A (100) thin film of In4ScN5 (about 7 Å thick ({310} on the underlying cubic axes), with Al for the outermost In) was studied in HSE, where its computed minimum direct band gap equals 1.742 eV.
Within HSE06+D3, an atomically thin sheet of AsP5 [Cm] (3 layers) is found to have a computed minimum direct band gap of 1.058 eV.
Within r2SCAN+D3(BJ), half-Heusler lithium zinc arsenide(1 1 0) (12.5 Å film) is found to have a computed minimum direct band gap of 1.343 eV. In the lab, bulk LiZnAs (F-43m) shows a band gap of 1.51 eV.
Within HSE, ZnMgSe2(0 1 0) [Pmc2_1] (21.3 Å film) is found to have a computed minimum direct band gap of 2.984 eV.
The (1 1 0) face of cadmium oxide (CdO) [Pm-3n] (8.8 Å film) was studied in N12, where its computed minimum direct band gap equals 0.991 eV. As measured, bulk CdO (Fm-3m) has a smallest direct gap of 2.28 eV (100 K, thermoreflectance).
The (100) surface of Rb2AgCl7 [C2/m] (10.0 Å film) was studied in HISS, where its computed minimum direct band gap equals 2.329 eV.
AuRb3I2(1 0 0) [I4/mmm] (10.2 Å film) was studied in r2SCAN+D4, where its computed minimum direct band gap equals 3.232 eV.
Within HSEsol, IrCuK2H6 [P-3m1] is found to have a computed minimum direct band gap of 3.154 eV.